hybrid DFT (HSE06) predicts that the (110) surface of Mg2NiAg (P4/mmm) (10.8 Å film) has a calculated band gap of 0.0 eV.
DFT (PBEsol) predicts that a thin film exposing the (11-20) face of Ni2Pt7 (approx. thickness: 7 Å, orientation: {211} (parent cubic basis), substitution: Au for outermost Pt) has a calculated band gap of 0.0 eV.
DFT (r2SCAN) gives the tetragonal Ga2AuPtLa (110) surface (P4/nmm) (6.6 Å thick layer) a calculated band gap of 0.0 eV.
hybrid DFT (HSE06) gives the (100) surface of GaAs (P42/mnm) (10.4 Å film) a calculated band gap of 1.6 eV. In experiments on bulk GaAs (phase not stated), the band gap is 1.42 eV (298 K, direct, intrinsic).
DFT (r2SCAN) predicts that rhombohedral PtRh2Ir (R-3m) has a calculated band gap of 0.0 eV.
HISS predicts that the orthorhombic NiPt2Ti3Si3 (010) surface (Imm2) (12.2 Å thick layer) has a calculated band gap of 0.7 eV.
HISS predicts that the monoclinic Bi2In3Ca (110) surface (C2/c) (11.2 Å thick layer) has a calculated band gap of 0.0 eV.
DD-r2SCANH predicts that monoclinic Bi3Mg2Sr4P (Cm) has a calculated band gap of 1.2 eV.
hybrid DFT (HSE06) predicts that the monoclinic PtSbAs (001) surface (P21/c) (9.4 Å thick layer) has a calculated band gap of 0.0 eV.
hybrid DFT (HSE06) gives hexagonal SrS (strontium sulfide) (P63/mmc) (remark: doubtful: two programs disagree under PBEsol) a calculated band gap of 3.0 eV. In experiments on SrS (rock salt, Fm-3m), the band gap is 4.3 eV (indirect).
DFT (r2SCAN) gives the rhombohedral NiFe4Mn2 (11-20) surface (R-3m) (4.8 Å thick layer) a calculated band gap of 0.0 eV.
hybrid DFT (HSE06) gives trigonal Sn4InCu2Au (P-3m1) a calculated band gap of 0.0 eV.
DFT (r2SCAN) gives the (11-20) surface of CoNi3Cu3 (R3m) (4.9 Å film) a calculated band gap of 0.0 eV.
HSEsol gives a thin film exposing the (001) face of Zr3As2 (around 10 angstroms thick, outermost zirconium swapped out for tantalum) a calculated band gap of 0.0 eV.
r2SCAN+rVV10 gives Mg2Ge2S3Te3 (Cm) a calculated band gap of 0.0 eV.
HSE03 gives IrCu (C2/m) a calculated band gap of 0.0 eV.
hybrid DFT (HSE06) gives triclinic ordered KInI0.5Br2.5 (P1) a calculated band gap of 2.1 eV.
hybrid DFT (HSE06) predicts that the β-TaNO (100) surface (4.9 Å thick layer) has a calculated band gap of 2.2 eV. Measurements on bulk TaNO (P21/c) find a band gap of 2.25 eV (powder, optical).
hybrid DFT (HSE06) predicts that KSnF3 (R-3) has a calculated band gap of 4.9 eV.
DFT (PBEsol) predicts that the monoclinic RuSr3C4 (010) surface (C2/m) (3.7 Å thick layer) has a calculated band gap of 0.4 eV.
optB86b-vdW predicts that tetragonal Al2BP2As (I-4m2) has a calculated band gap of 0.8 eV.
hybrid DFT (HSE06) predicts that the orthorhombic RuZr3O (110) surface (Cmcm) (6.3 Å thick layer) has a calculated band gap of 0.0 eV.
hybrid DFT (HSE06) predicts that the tetragonal ordered Mg0.2Cd0.4Hg0.4S (100) surface (I-4m2) (8.3 Å thick layer) has a calculated band gap of 2.3 eV.
HISS predicts that the tetragonal AlIn2Zr (100) surface (I4/mmm) (4.1 Å thick layer) has a calculated band gap of 0.0 eV.
hybrid DFT (HSE06) gives a thin film exposing the (100) face of InNa4Br5 (approx. thickness: 14 Å, orientation: {310} (parent cubic basis), substitution: Ag for outermost Na) a calculated band gap of 2.0 eV.
hybrid DFT (HSE06) predicts that orthorhombic HgYCsSe3 (Cmcm) has a calculated band gap of 2.4 eV. When it is measured, the band gap is 2.54 eV (single crystal, (001) face, single-crystal optical absorption).
hybrid DFT (HSE06) gives the orthorhombic CuLa3 (100) surface (Imm2) (5.4 Å thick layer) a calculated band gap of 0.0 eV.
r2SCAN-L predicts that Rb4I7Cl (Amm2) has a calculated band gap of 2.2 eV.
hybrid DFT (HSE06) gives tetragonal ordered Ba0.5Ca0.5Te (P4/mmm) a calculated band gap of 2.3 eV.
PBE0@PBE gives an isolated sheet of monoclinic ordered BiSbS0.5Te2.5 (Cm) (1-layer slab) a calculated band gap of 1.7 eV.
optB86b-vdW predicts that an isolated sheet of orthorhombic MgTeMoO6 (P21212) (2 layers thick) has a calculated band gap of 3.0 eV.
r2SCAN+D3(BJ)-ATM predicts that the (010) surface of RbSr2TaO5 (Immm) (9.4 Å film) has a calculated band gap of 2.0 eV.